DFT results

At the MACE-MPA-0 (machine-learned potential) level, TaCoPtAl (F-43m) shows a lowest ω_opt(Γ) (< 0 if imaginary) of 71.17 cm⁻¹.
At the PBEsol+DMFT level, Co2NiAl (Fm-3m) (uniaxial [111] strain of +1.6%) shows a computed band gap E_g of 0.0 eV.
According to r2SCAN, MoIrCo (P21/m) has a Debye characteristic temperature from elastic data of 447.9 K.
At the LDA level, In7AsSb6 (I-4m2) (remark: doubtful: it includes the strain energy of another functional's geometry) shows a heat of formation of -0.1 eV/atom.
According to PET-OMat-S (machine-learned potential), CdSbP (C2) has a heat of formation of 0.0 eV/atom.
According to r2SCAN, Mg4Sn2S3Te3 (P3m1) has a heat of formation of -0.9 eV/atom.
According to MN15-L, yttrium(III) selenide (P-3m1) (+2.25% [1-100]/[0001] shear strain) has an onset of the high-absorption region (α ≥ 10/μm) of 2.619 eV, a reflectance at 589 nm of 27.43 %, a real part of the complex refractive index at 589 nm of 3.197, a 589 nm extinction coefficient of 0.091, a real part of the complex refractive index at 193 nm of 1.987 and a 193 nm extinction coefficient of 1.990.
At the PBEsol+D3(BJ) level, copper nitride (Pm-3m) shows a volume per atom of 13 Å³/atom. In experiments on it, the volume is 13.87 Å³/atom (diffraction).
At the r2SCAN level, WMoIrCu (Pmm2) shows a maximum distance from Mo to its first-shell neighbors of 2.839 Å.
At the HSE06 level, MoRu4Al3 (P4/mmm) shows a C33 of 454.8 GPa, a C44 of 120.3 GPa, a Voigt-Reuss-Hill Poisson ratio ν_VRH of 0.274, a longitudinal acoustic velocity (polycrystalline average) of 6.964 km/s, an isotropic aggregate V_S of 3.883 km/s and a Debye characteristic temperature from elastic data of 541.2 K.
According to HSE06, CaPtO3 (Cmcm) has a computed band gap E_g of 3.0 eV.
According to HSE06, BaHfN2O8 (P-3) has a computed band gap E_g of 5.9 eV.
At the HSE06 level, RuIrNi3Al5 (P-1) (ordered P-1 structure with 33% unlike-atom pairs) shows a DOS near E_F (about ±0.4 eV) of 0.357 states/eV per atom.
According to PBEsol, Sc2CoIn (P4/mmm) (remark: doubtful) has a net magnetic moment μ of 0.2 μB/atom.
At the r2SCAN level, Au3Cu7 (C2/m) (uniaxial [100] strain of +2.4%) shows a maximum distance from Au to its first-shell neighbors of 2.832 Å and an average Poisson strain of -0.890 %.
According to MACE-MPA-0 (machine-learned potential), SrCaY2O8 (Cm) has a heat of formation of -2.6 eV/atom.